First-principles data

Task: estimate the BLYP result for CaIrO3 (Cmcm).
Answer: unit-cell parameter a 3.238 angstrom, b 10.022 angstrom and c lattice constant 7.414 angstrom
Measurements on it find a = 3.147, b = 9.869, c = 7.302 Å (298 K, diffraction, on the paper's own axes).

Task: estimate the SCAN result for Ta4AlC3 MAX phase.
Answer: elastic stiffness coefficient c33 386 GPa, elastic stiffness coefficient c44 181 GPa and elastic stiffness coefficient c66 152 GPa

Task: estimate the DFT (r2SCAN) result for half-Heusler MnPtSn.
Answer: spin contribution to the Mn magnetic moment 4.08 μ_B
Experimentally, it has an ordered moment of 3.52 μB (cubic half-Heusler, for Mn, 2 K, powder neutron diffraction).

Q: What does HSEsol give for alpha-elemental tin?
A: The volume per atom is 34.1 Å3/atom.
In the lab, it shows a volume of 34.19 Å³/atom (diffraction).